Compound & Space group & Case & Method & Result & lab value \\
\hline
Ta$_3$Nb$_3$Sn$_2$ & No. 155 & - & r²SCAN & shear modulus G 21 GPa; elastic modulus (E) 60 GPa & - \\
LiCrV2S4 & P3m1 & - & r²SCAN & V/N 15.8 Å³/atom & - \\
MgTi(BO$_3$)$_2$ & No. 148 & temperature: 300 & Boltzmann equation in r2SCAN & r2SCAN BTE lattice thermal conductivity at room temperature, averaged over x, y and z 12.85 W m⁻¹ K⁻¹; lowest directional κ$_L$ at room temperature (r2SCAN, phonon BTE) 9.71 W m⁻¹ K⁻¹; ratio of largest to smallest principal lattice thermal conductivity at room temperature from the phonon Boltzmann equation at the r²SCAN level 1.49; mean relative phonon linewidth at room temperature (BTE, r2SCAN) 1.01 %; r2SCAN BTE coherent share of κ$_{lat}$ at room temperature 2.68 % & - \\
Al$_4$SnGeSb$_4$ & No. 160 & - & r2SCAN+rVV10 & shear modulus G 32 GPa; elastic modulus (E) 82 GPa & - \\
O3-NaTiO$_2$ & - & (10$\bar{1}$4) slab & r²SCAN & surface energy 0.82 J m⁻² & - \\
Bi$_2$Se$_2$S & No. 62 & gap: HSE06 & Meep, on r2SCAN with the gap of HSE06 & mask ΔBF between two pitches 14.4 nm; dense-line contrast of the mask 92.8 % & - \\
CaNiGa$_2$ & No. 63 & - & r2SCAN+rVV10 & V/N 17.7 Å³/atom & volume = 18.29 Å³/atom (293 K, diffraction) \\
NaCuO$_2$ & No. 12 & temperature: 300 & r2SCAN+U & lattice thermal conductivity along the c axis at room temperature (BTE, r2SCAN+U) 7.44 W m⁻¹ K⁻¹ & - \\